Computed values

With HSE06, we obtain for Sr7Ag8Mg(AsO4)8 [Cm] a calculated band gap of 3.16 eV. With HSE06, we obtain for Sr2CoTeO6 [P21/c] a calculated band gap of 3.43 eV. With r2SCAN, we obtain for CaAl2Si2-type BaMg₂As₂ a calculated band gap of 1.43 eV. Calculations on Hf3Ge2 [P4/mbm] with PBEsol yield a calculated band gap of 0.00 eV. Measurements on it find a band gap of 0 eV (metallic, no gap). Calculations on WNi₄ [I4/m] with r2SCAN yield a calculated band gap of 0.00 eV. With r2SCAN, we obtain for Ba2Pt3Ga5 [Ibam] a calculated band gap of 0.00 eV. With HSE06, we obtain for Ni₂O(SO₄) [C2/m] a calculated band gap of 4.01 eV. Calculations on Bi3FeNb12O36 [P1] with HSE06 yield a calculated band gap of 3.20 eV. Calculations on melilite-type Dy₂Be₂GeO₇ with r2SCAN (remark: 4f levels left out) yield a calculated band gap of 5.25 eV. With HSE06, we obtain for AsPO4 [Pnma] a calculated band gap of 6.50 eV. Calculations on CaVSi₄O₁₁ [Pna2₁] with r²SCAN+U yield a calculated band gap of 3.12 eV. Calculations on defect chalcopyrite cadmium gallium telluride with DD-r²SCANH with spin-orbit coupling yield a calculated band gap of 1.90 eV.